At the r²SCAN level, Mg3Pt2Al (Fd-3m) shows a mean on-site interatomic force constant (IFC) for Mg of 84 N/m, a mean on-site interatomic force constant (IFC) for Pt of 119 N/m and a mean on-site interatomic force constant (IFC) for Al of 124 N/m.

At the r²SCAN level, the indium oxide InO (I4/mmm) shows a pressure coefficient of the highest-frequency mode of 7.6 cm-1/GPa, a mode Grüneisen parameter γ(ω_max) of 1.39, a minimum mode Grüneisen parameter for frequencies at or above 50 cm-1 of 0.6 and a B0 of 96 GPa.

At the r2SCAN + SOC level, holes in SrIn (Fdd2) (remark: The undoped crystal's own electrons and holes change the coefficient by 10 μV/K or more up to 10²⁰ per cm³ at 300 K, up to 10²¹ at 600 K and up to 10²¹ at 900 K, and the second set's often at heavier doping and lower temperature too. Those values, of which some even have their sign reversed, hang on the overlap, and on giving electrons and holes the same relaxation time. r2SCAN can close a real gap. HSE06 gives these bands no gap) shows a thermoelectric power at 600 K and a carrier density of 1e+18 cm⁻³ of -65 uV/K, a thermoelectric power at 600 K and a carrier density of 1e+19 cm⁻³ of -64 uV/K, a thermoelectric power at 600 K and a carrier density of 1e+20 cm⁻³ of -50 uV/K and a thermoelectric power at 600 K and a carrier density of 1e+21 cm⁻³ of 59 uV/K.

According to r2SCAN + SOC, electrons in lanthanum hafnium oxide La₂Hf₂O₇ (Cmc2₁) has a (PF/τ)_max (300 K) of 7.2 ×10¹⁰ W/(m K² s), a (PF/τ)_max (600 K) of 11 ×10¹⁰ W/(m K² s) and a (PF/τ)_max (900 K) of 14 ×10¹⁰ W/(m K² s).

At the r2SCAN+rVV10 level, InSbSe (Cm) (at a temperature of 600 K) shows an a-axis lattice thermal conductivity of 1.1 W/mK, a κph ∥ b of 2.2 W/mK and a κ_lat (c axis) of 0.71 W/mK.

According to r²SCAN, the strontium titanium oxide SrTi₂O₅ (C2) has an energy above the convex hull of 11 meV/atom, a cohesive energy of 6.57 eV atom⁻¹ and a density of 4.47 g/cm^3.

According to r²SCAN, the hafnium nickel germanide HfNiGe (F4̄3m) has a peak center of the strongest Raman line of 198 cm^-1, a strongest Raman peak area as % of total spectral area of 55, a scattering efficiency per unit path length and solid angle of the strongest Raman peak of 2500 ×10⁻⁹ per cm per sr, a Raman efficiency summed over all modes of 4500 ×10⁻⁹ per cm per sr and a directionally averaged high-frequency permittivity of 17.65.

According to r²SCAN, O3-NaRhO₂ has an average volume per atom of 10.7 Å³ per atom. When NaRhO2 (R-3m) is measured, the volume is 10.75 Å³/atom (diffraction).

At the r²SCAN level, the rubidium uranium oxide Rb₂UO₄ (I4/mmm) shows a hole Fröhlich coupling constant of 5.07, an E_bind of the hole polaron of 322 meV, a h⁺ polaron eff. mass of 12 m_0 and a mean longitudinal optical phonon energy of 59 meV.

At the r²SCAN level, the zirconium titanium oxide ZrTiO₄ (P1) shows a wavenumber of the highest-lying longitudinal polar phonon of 829 cm^-1.

According to r2SCAN+U, the potassium iron fluoride KFeF₃ (Cmmm) has an E_f of -2.78 eV atom⁻¹.

According to r2SCAN+U and HSE06, the manganese iron tungsten oxide Mn₂FeWO₆ (P1) has a square of the largest thickness-shear coupling factor k of 7.3 %, a largest effective e31 of a substrate-clamped film of 1.26 C/m² and a maximum harvesting FOM (e31,f)²/(ε_0ε_r) of 7.9 GPa.